Calculated properties

Formula & Symmetry & System & Method & Remark & Result & expt. \\
\hline
ordered Cd$_{0.5}$Zn$_{0.5}$ & P$\bar{6}$m2 & - & PET-OMat-S (machine-learned potential) & - & E$_{form}$ 0.09 eV atom⁻¹ & - \\
Bi1 Pd2 Sb1 Y2 & R3m & fixed Y$_{2}$Ni$_{2}$BiSb cell & DFT (PBEsol) & - & average nearest-neighbour interatomic distance 2.716 Å; average of the 8 shortest interatomic distances from the Pd site 2.741 Å & - \\
Nb1 V1 & P2$_{1}$/m & - & vdW-DF & - & N(E) within ~0.2 eV of E$_{F}$ 1.738 states/eV per atom; average v$_{F}$ 2.949 10⁵ m/s; Hill-averaged shear modulus G$_{H}$ 24.03 GPa; Young's modulus E in the Hill approximation 68.69 GPa; ν (Hill average) 0.430; v$_{L}$ (polycrystal) 5.177 km s⁻¹ & Nb1 V1 (alloy, Im-3m): shear modulus = 39.7 GPa (Hill average of constants from in-situ neutron diffraction), Young's modulus = 109.7 GPa (Hill average of constants from in-situ neutron diffraction), Poisson's ratio = 0.381 (Hill average of constants from in-situ neutron diffraction) \\
Ni3 O5 Zn2 & R$\bar{3}$m & spin-polarized, FM & PBE+U & - & largest local spin magnetic moment μ$_{spin}$ 1.750 μB & - \\
magnesium arsenide (Mg$_{3}$As$_{2}$) & Pn$\bar{3}$m & +2.4% (001) biaxial strain, out-of-plane dimension fixed & PET-OMat-S+D3(BJ) (machine-learned potential) & without LO-TO splitting & highest Γ-point phonon frequency 348 cm⁻¹ & - \\
Bi5AsSe3Te3 & P3m1 & - & PET-OMat-S (machine-learned potential) & doubtful: it includes the strain energy of another functional's geometry & E$_{form}$ -0.15 eV atom⁻¹ & - \\
ordered Mo$_{0.75}$W$_{0.25}$Te$_{2}$ & - & two-dimensional crystal & rev-vdW-DF2 & - & work function Φ 4.74 eV & - \\
osbornite (titanium nitride) & - & biaxially strained by -0.75% in the (001) plane & DFT (r2SCAN) & - & volume 9.4 Å³/atom & unstrained TiN (Fm-3m): volume = 9.51 Å³/atom (diffraction) \\
C2 Ta1 W1 & Imma & - & DFT (PBE) & - & E$_{form}$ -0.20 eV atom⁻¹ & - \\
cubic potassium hexafluorosilicate & - & - & MACE-MPA-0+D3(BJ) (machine-learned potential) & - & volume 14.9 Å³/atom & volume = 14.99 Å³/atom (diffraction) \\
barium germanate (BaGeO$_{3}$) & Amm2 & fixed BaSiO$_{3}$ cell & DFT (PBEsol) & - & average nearest-neighbour interatomic distance 1.935 Å; average of the 4 shortest interatomic distances from the Ge site 1.776 Å & - \\
SiGe & P63/mmc & - & DFT (PBEsol) & - & E$_{form}$ 0.27 eV atom⁻¹ & - \\